1. BaMnCO3F2 (P63/m), no spin: r2SCAN meta-GGA (remark: doubtful) unit-cell edge length c 9.895 angstrom; vs experiment: BaMnCO3F2 (P63/m): a = 4.912, c = 9.919 Å (diffraction)
2. Pu (I4/mmm): DFT (PBEsol) unit-cell edge length c 4.927 angstrom, density 21.16 g cm⁻³; vs experiment: Pu (α, monoclinic, P21/m): density 19.82 g/cm³ (293 K, X-ray)
3. KIn2TiCl6 (R3), -1% uniaxial strain along [1-100]: DFT (PBEsol) unit-cell edge length c 18.06 angstrom, density 3.051 g cm⁻³, mean nearest-neighbor separation 2.593 angstrom, shortest center-to-vertex distance in the In coordination polyhedron 3.047 angstrom, maximum distance from In to its first-shell neighbors 3.241 angstrom
4. NbS (P-6m2), -2% biaxial strain in the (10-10) plane: r2SCAN meta-GGA unit-cell edge length c 3.247 angstrom, density 6.799 g cm⁻³, mean nearest-neighbor separation 2.496 angstrom, shortest center-to-vertex distance in the Nb coordination polyhedron 2.496 angstrom, maximum distance from Nb to its first-shell neighbors 2.511 angstrom, relative change in the (10-10) interplanar spacing 1.664 %; vs experiment: unstrained NbS (WC type, P-6m2): a = 3.32, c = 3.23 Å (S-poor, in equilibrium with Nb, X-ray powder diffraction)
5. Ti3Al (P63/mmc), -2.4% biaxial strain in the (10-10) plane: r2SCAN meta-GGA unit-cell edge length c 4.519 angstrom, density 4.402 g cm⁻³, mean nearest-neighbor separation 2.773 angstrom, shortest center-to-vertex distance in the Al coordination polyhedron 2.765 angstrom, maximum distance from Al to its first-shell neighbors 2.918 angstrom, relative change in the (10-10) interplanar spacing 2.041 %; vs experiment: unstrained Ti3Al (P63/mmc): a = 5.775, c = 4.655 Å, density 4.2 g/cm³
6. BaCdCu2P2 (P-3m1): r2SCAN meta-GGA (remark: doubtful) unit-cell edge length c 8.034 angstrom, average of the 12 shortest interatomic distances from the Cd site 2.885 angstrom
7. PtAgF6 (R-3), +3% uniaxial strain along [1-100]: r2SCAN meta-GGA unit-cell edge length c 14.57 angstrom, density 6.320 g cm⁻³, mean nearest-neighbor separation 1.975 angstrom, shortest center-to-vertex distance in the F coordination polyhedron 1.934 angstrom, maximum distance from F to its first-shell neighbors 1.937 angstrom, mean transverse strain ε_trans -1.089 %
8. Au5Pd2Zn (I4/mmm): r2SCAN meta-GGA (remark: doubtful) unit-cell edge length c 15.45 angstrom